Computed values

formula & space group & case & experimental value & functional & remark & result \\
\hline
ordered In₀.₅Sc₀.₅N & C2/m, no. 12 & - & - & PET-MAD-S 1.6+D3(BJ) (machine-learned potential) & - & G_VRH 123.3 GPa; E_Hill 306.7 GPa \\
Co₃Au₃Sn₂ & Amm2, no. 38 & - & - & r2SCAN+rVV10 & doubtful: it includes the strain energy of another functional's geometry & formation energy 0.19 eV atom⁻¹ \\
MoSSe & P63mc & +2.4% biaxial strain in the (0001) plane, other dimensions held & MoSSe (Janus 2H-type monolayer, P3m1): highest zone-centre phonon = 441 cm⁻¹ (monolayer, 298 K, Raman) & PBE+D3(BJ) & without LO-TO splitting & top zone-centre optical mode 427 cm-1 \\
tetragonal perovskite potassium niobate & - & -2.25% uniaxial strain along [110], other dimensions held & - & LDA & doubtful & hole effective mass (harmonic mean over directions) 1.447 m_0 \\
indium monotelluride-II & - & - & InTe (I4/mcm): formation enthalpy = -17.2 kcal/mol (298 K) & r2SCAN+D3(BJ) & doubtful: it includes the strain energy of another functional's geometry & formation energy -0.40 eV atom⁻¹ \\
AgAl₇ & R-3m, no. 166 & - & - & EAM (force field) & - & elastic stiffness coefficient c44 25.28 GPa; polycrystalline Poisson's ratio ν (Hill average) 0.354; longitudinal sound velocity vl (polycrystalline) 5.694 km s⁻¹; vt (polycrystal) 2.708 km s⁻¹; ΘD (elastic) 355.3 K \\
Ga₅AlN₆ & P31m, no. 157 & -1% uniaxial strain along [11-20] & - & HSE06@PBE & - & calculated Eg^dir 3.320 eV \\
Mo₂ZrN₃ & P-3m1, no. 164 & - & - & GGA-PBE & - & electronic density of states near the Fermi level (within about 0.4 eV) 0.552 states/eV per atom \\